zinc blende aluminum arsenide, pressure: 6 GPa | DFT-LDA (remark: doubtful) | isotropically averaged linear thermal expansion coefficient (TEC) at room temperature: 1.244 ppm/K; vs measured: AlAs (F-43m) at ambient pressure: linear thermal expansion coefficient = 5.2 10⁻⁶/K (300 K)
ordered Hg0.25Zn0.75S0.75Se0.25 [R3m, #160] | B3LYP | volume per atom: 23.2 A^3/atom
K2MnCl4Br2 [I4/mmm, #139] | HSE (remark: without LO-TO splitting) | ω_max(Γ): 358 cm-1
RhAl4 [R-3m] | GGA-PBEsol | mean density of states in a window of roughly ±0.2 eV centred on E_F: 0.504 states/eV per atom
HfPdSi [P-6m2, #187] | GGA-PBEsol | c33: 210.7 GPa | c44: 89.36 GPa | maximum phonon frequency at Γ (simulation cell): 355.4 cm-1 | Drude plasma energy ħω_p averaged over directions: 4.649 eV | in-plane Drude plasma frequency: 3.799 eV | Drude ħω_p (c-axis component): 5.997 eV
Li2PbGeS3Se [Cm, #8], +2% (010) biaxial strain | GGA-PBEsol (remark: without LO-TO splitting) | ω_max(Γ): 378 cm-1
Ta2Nb3W [Cm, #8] | optB88-vdW (remark: doubtful: it includes the strain energy of another functional's geometry) | formation energy per atom: -0.02 eV per atom
2H-CuAlO2 [P63/mmc] | GGA-PBEsol (remark: without LO-TO splitting) | ω_max(Γ): 835 cm-1; vs measured: CuAlO2 (rhombohedral delafossite, R-3m): highest zone-centre phonon = 767.2 cm⁻¹ (Raman spectroscopy)
Cs4TlCl5 [I4, #79], uniaxial [100] strain of -2.4% | MS-B86bl | calculated electronic band gap: 4.67 eV
wurtzite gallium(III) nitride, -2% (10-10) biaxial strain | GGA-PBEsol | frequency of the lowest Γ-point optical mode (negative values denote imaginary frequencies): 132.8 cm-1 | orientationally averaged electronic relative permittivity ε_r,∞: 5.723 | n_∞ (orientational average): 2.392; vs measured: unstrained GaN (wurtzite, P63mc): electronic permittivity = 5.35 (high-frequency), refractive index = 2.35 (at 1000 nm)
Pd2AuIn3 [P-3m1, #164] | DFT-LDA | mean density of states in a window of roughly ±0.2 eV centred on E_F: 0.251 states/eV per atom
K2ThCu2S4 [C2/m, #12] | HSE | calculated lowest direct bandgap: 1.957 eV; vs measured: band gap = 2.17 eV (optical measurement)
RhPt5 [P4/mmm] | PBEsol+DMFT | largest paramagnetic-state d-shell local moment at long times: 0.252 μ_B | maximum instantaneous local moment of a d shell: 1.288 μ_B | quasiparticle mass enhancement: 1.068
Ir6SnPb5 [R32, #155] | r²SCAN | formation energy per atom: 0.12 eV per atom
In2Sc3P2N3 [C2/m, #12] | r2SCAN+D3(BJ) (remark: doubtful: the cell and its end members may not have kept one structure) | mixing enthalpy with respect to C2/m In2Sc3N5 and C2/m In2Sc3P5: 232.7 meV/atom
Sr3CuAg2As3 [R32, #155], -1% (10-10) biaxial strain | GGA-PBEsol | calculated electronic band gap: 0.00 eV